First-principles data

PET-OMAD-S (machine-learned potential) predicts that TeSe2 (P4_32_12, no. 96) ((110) plane strained biaxially by +1%) has a cell volume per atom of 29 Å3/atom.

Tersoff (force field) predicts that GeSi3 (R3m, no. 160) ((0001) plane strained biaxially by -2.4%) has a cell volume per atom of 20 Å3/atom.

PBEsol gives scandium orthotantalate (Cmmm, no. 65) a cell volume per atom of 12 Å3/atom.

Stillinger-Weber (force field) predicts that Hg2SeTe (R3m, no. 160) (ε_[0001] = -2%, uniaxial) has a cell volume per atom of 31 Å3/atom.

PBE predicts that cubic perovskite KMnF3 (Pm-3m) (remark: not the ground state) has a cell volume per atom of 15 Å3/atom. Experiment gives it a volume of 14.66 Å³/atom (190 K, diffraction).

PET-MAD-S 1.6 (machine-learned potential) gives PbSi4C5 (R3m, no. 160) a cell volume per atom of 12 Å3/atom.

PET-OMat-S (machine-learned potential) predicts that cubic antiperovskite Ba3NAs (ε_[111] = +1%, uniaxial) has a cell volume per atom of 33 Å3/atom.

PET-MAD-S 1.6 (machine-learned potential) predicts that FeB-type YPt (ε_[001] = -2.4%, uniaxial) has a cell volume per atom of 22 Å3/atom.

GFN1-xTB (tight binding) gives Si2CGe (P3m1) (at 6 GPa) a cell volume per atom of 16 Å3/atom.

MACE-MPA-0 (machine-learned potential) gives the yttrium scandium indium nitride YSc2InN4 (Pmmm, no. 47) ((100) plane strained biaxially by +3%) a cell volume per atom of 13 Å3/atom.

PBE predicts that cadmium(II) telluride has a cell volume per atom of 36 Å3/atom. In the lab, CdTe (F-43m) shows a volume of 34.01 Å³/atom (diffraction).

r²SCAN gives CsPbBrCl2 (P4/mmm) a cell volume per atom of 38 Å3/atom.

PBEsol gives BaPbTi2O6 (Amm2) a cell volume per atom of 13 Å3/atom.

LDA predicts that InGa7N8 (P3m1) has a cell volume per atom of 12 Å3/atom.

PBEsol predicts that β-silver bismuth diselenide ((11-20) plane strained biaxially by +1.2%) has a cell volume per atom of 25 Å3/atom. Measurements on unstrained AgBiSe2 (R-3m) find a volume of 24.77 Å³/atom (diffraction).

MACE-MPA-0 (machine-learned potential) predicts that LaLuTaNbO8 (P2, no. 3) ((010) plane strained biaxially by +2%) has a cell volume per atom of 13 Å3/atom.

PBE gives the scandium hafnium zirconium nitride Sc2Hf5ZrN2 (Amm2, no. 38) a cell volume per atom of 19 Å3/atom.

rev-vdW-DF2 predicts that ZnB4Sn (Pmmm) has a cell volume per atom of 11 Å3/atom.

PET-MAD-S 1.6+D3(BJ) (machine-learned potential) predicts that aluminum trihydride (R-3c, no. 167) (4.5 GPa) has a cell volume per atom of 7 Å3/atom. Experimentally, AlH3 (Pnnm) at ambient pressure has a volume of 9.52 Å³/atom (293 K, diffraction).

r²SCAN predicts that Ag2CuHgAs2S6 (P1, no. 1) has a cell volume per atom of 21 Å3/atom.

PET-OMAD-S (machine-learned potential) predicts that the Mo-Pt-Ag compound Mo2PtAg (Pmm2, no. 25) has a cell volume per atom of 15 Å3/atom.

LDA predicts that diniobium pentoxide (I4/mmm, no. 139) has a cell volume per atom of 19 Å3/atom. In experiments on Nb2O5 (C2/c), the volume is 11.91 Å³/atom (diffraction).

LDA predicts that magnesium germanium nitride (R3m, no. 160) has a cell volume per atom of 12 Å3/atom.

r²SCAN+D3(BJ) gives moschelite (dimercury diiodide) (I4/mmm, no. 139) a cell volume per atom of 36 Å3/atom. When it is measured, the volume is 34.92 Å³/atom (150 K, diffraction).

GFN1-xTB (tight binding) gives w-boron nitride (P6_3mc, no. 186) (ε_[1-100] = -1.2%, uniaxial) a cell volume per atom of 6 Å3/atom. Experiment gives unstrained BN (F-43m) a volume of 5.91 Å³/atom (diffraction).

PBE predicts that the scandium manganese tin carbide ScMn5Sn2C2 (I4/mmm, no. 139) ((110) plane strained biaxially by +0.75%) has a cell volume per atom of 14 Å3/atom.

r²SCAN predicts that the scandium aluminum nitride ScAlN2 (R-3m, no. 166) has a cell volume per atom of 10 Å3/atom.

r²SCAN gives BaSrZrPbO6 (Pmmm, no. 47) a cell volume per atom of 15 Å3/atom.

PBEsol gives MgZnO2 (P-4m2) (-1.2% biaxial strain in the (001) plane) a cell volume per atom of 12 Å3/atom.

PET-OMat-S (machine-learned potential) predicts that VWN2 (R-3m) has a cell volume per atom of 10 Å3/atom.

LDA gives Ge2Si5C5 (Cm, no. 8) (12 GPa) a cell volume per atom of 12 Å3/atom.

PET-OMat-S (machine-learned potential) gives the indium gallium oxide InGaO3 (R-3, no. 148) a cell volume per atom of 12 Å3/atom. When InGaO3 (P63/mmc) is measured, the volume is 11.42 Å³/atom (diffraction).